r2SCAN+U predicts that double perovskite Nd₂NiMnO₆ (remark: without LO-TO splitting) has a highest Γ-point phonon frequency of 650 cm-1. r2SCAN+U gives iron oxyfluoride (space group P4₂/m) (remark: without LO-TO splitting) a highest Γ-point phonon frequency of 715 cm-1. r2SCAN+rVV10 predicts that AgAlTeS (space group Cc) (remark: without LO-TO splitting) has a highest Γ-point phonon frequency of 429 cm-1. r2SCAN+rVV10 predicts that Pr2Br5 (space group P21/m) (remark: without LO-TO splitting) has a highest Γ-point phonon frequency of 182 cm-1. r2SCAN+rVV10 gives BaAu₂F₁₂ (barium gold fluoride) (space group P-4m2) (remark: without LO-TO splitting) a highest Γ-point phonon frequency of 648 cm-1. r2SCAN+U gives MnTiO3 (space group Cmcm) (remark: without LO-TO splitting) a highest Γ-point phonon frequency of 914 cm-1. As measured, MnTiO3 (ilmenite, R-3) has a highest zone-centre phonon of 684 cm⁻¹ (ceramic, 300 K, Raman spectroscopy). DFT-r2SCAN gives ZrSnGe₂O₇ (space group C2) (remark: has imaginary modes; without LO-TO splitting) a highest Γ-point phonon frequency of 888 cm-1. DFT-r2SCAN gives Li2Cu2TeO6 (space group C2/m) (remark: without LO-TO splitting) a highest Γ-point phonon frequency of 686 cm-1. DFT-r2SCAN gives ordered Mg₀.₅Cd₀.₅S (space group P-4m2) (remark: without LO-TO splitting) a highest Γ-point phonon frequency of 340 cm-1. r2SCAN+U gives chromium(II) fluoride (space group P2₁/c) (remark: without LO-TO splitting) a highest Γ-point phonon frequency of 519 cm-1. DFT-r2SCAN gives Nd₂MgRuO₆ (neodymium magnesium ruthenium oxide) (space group P2₁/c) (remark: without LO-TO splitting) a highest Γ-point phonon frequency of 687 cm-1. DFT-r2SCAN predicts that CrSi (space group P213) (remark: without LO-TO splitting) has a highest Γ-point phonon frequency of 456 cm-1. DFT-r2SCAN gives ordered Sc₁.₅In₀.₅N (space group P6₃/mmc) (remark: without LO-TO splitting) a highest Γ-point phonon frequency of 552 cm-1. DFT-r2SCAN gives Sr2CaF6 (space group Immm) (remark: without LO-TO splitting) a highest Γ-point phonon frequency of 352 cm-1. r2SCAN+rVV10 predicts that GeSb4S7 (space group P-3m1) (remark: has imaginary modes; without LO-TO splitting) has a highest Γ-point phonon frequency of 292 cm-1. r2SCAN+rVV10 gives SnTeSe₃ (space group P6₃mc) (remark: has imaginary modes; without LO-TO splitting) a highest Γ-point phonon frequency of 211 cm-1.